formula	symmetry	case	method	remark	result	measured
perovskite potassium copper trifluoride	I4/mcm	-	LAK	in its own antiferromagnetic order	net magnetization 0.00 Bohr magnetons per atom	-
Ba2Cu3O4Cl2	I4/mmm	-	AM05	-	net magnetization 0.04 Bohr magnetons per atom	-
Tl3TaS4	I-43m	-	LDA	-	cell volume per atom 26.0 Å^3/atom	volume = 28.20 Å³/atom (diffraction)
rutile titania	-	-	PBEsol	-	cell volume per atom 10.3 Å^3/atom	volume = 10.41 Å³/atom (diffraction)
barium copper sulfide fluoride (BaCuSF)	P4/nmm	-	vdW-DF-cx	-	calculated band gap 1.60 eV	band gap = 3.2 eV (P4/nmm, 298 K, bulk, undoped)
L21 Ru2TiSn	-	-	OFR2	-	a 6.231 Å	-
double perovskite lanthanum magnesium titanate	-	structure from r2SCAN relaxation	DD-r2SCANH with spin-orbit coupling	-	calculated minimum direct band gap 5.60 eV	-
Na3VB6O13	P212121	-	LAK	-	ΔEf -2.54 eV atom⁻¹	-
Tl2CdSnSe4	I-42m	-	RPBE	-	calculated minimum direct band gap 1.04 eV	band gap = 1.39 eV (optical)
calcite-type ferrous carbonate	-	-	r2SCANh	-	cell volume per atom 9.6 Å^3/atom	volume = 9.77 Å³/atom (diffraction)
rock-salt europium monosulfide	-	-	PBE0	-	ΔEf -2.34 eV atom⁻¹	formation enthalpy = -106.7 kcal/mol, or -2.313 eV/atom (298 K)
Zn2Mo3O8	P63mc	-	HSE06	-	calculated band gap 3.00 eV	band gap = 1.75 eV (polar hexagonal A2Mo3O8 (kamiokite type), single crystal, optical transmittance)
cubic perovskite barium lithium fluoride	-	-	HSE06	-	calculated minimum direct band gap 8.73 eV	optical gap = 10.08 eV (single crystal, VUV absorption edge)
BIBO (BiBO)	-	-	vdW-DF3-opt2	-	modulus of elasticity in shear (isotropic) 31.4 GPa; effective isotropic Young modulus Y 77.1 GPa; isotropic Poisson's ratio 0.227; single-crystal elastic constant C11 224 GPa; single-crystal elastic constant C12 63.1 GPa; single-crystal elastic constant C13 67.5 GPa	-
Na2Ga2GeS6	Fdd2	-	r2SCAN-L	-	cell volume per atom 23.6 Å^3/atom	volume = 23.31 Å³/atom (293 K, diffraction)
PrNi5	P6/mmm	-	MS2	-	longitudinal elastic wave velocity 5.36 km s⁻¹; vT 2.86 km s⁻¹; Debye temperature 397 K	Debye temperature = 334 K (calorimetric)
Ba2SmInTe5	Cmc21	-	PBE	-	a 4.604 Å; lattice constant b 20.659 Å; c lattice constant 14.281 Å	a = 4.535, b = 20.151, c = 14.086 Å (153 K, diffraction, on the paper's own axes)
cobalt thiophosphate (CoPS3)	C2/m	-	r2SCAN+rVV10	-	ΔEf -0.37 eV atom⁻¹	-
sodium trihydrogen selenite (NaH3Se2O6)	P21/c	structure from r2SCAN relaxation	HSE06	-	calculated minimum direct band gap 5.96 eV	optical gap = 4.95 eV (α, single crystal, 293 K, optical absorption edge)
Au	Fm-3m	-	PBE+D3	-	a 4.102 Å	a = 4.08 Å (fcc)
GdC2	I4/mmm	-	PBE	-	cell volume per atom 14.6 Å^3/atom	-
half-Heusler yttrium platinum antimonide	-	-	vdW-DF3-opt2	-	ΔEf -1.21 eV atom⁻¹	-
magnesia (MgO)	-	-	PBE+D3	-	bulk modulus B 159 GPa	bulk modulus = 160 GPa (periclase, single crystal, 298 K, adiabatic)
orthorhombic strontium bismuth niobium oxide	-	structure from r2SCAN relaxation	HLE17	-	calculated band gap 2.54 eV	band gap = 3.43 eV (orthorhombic)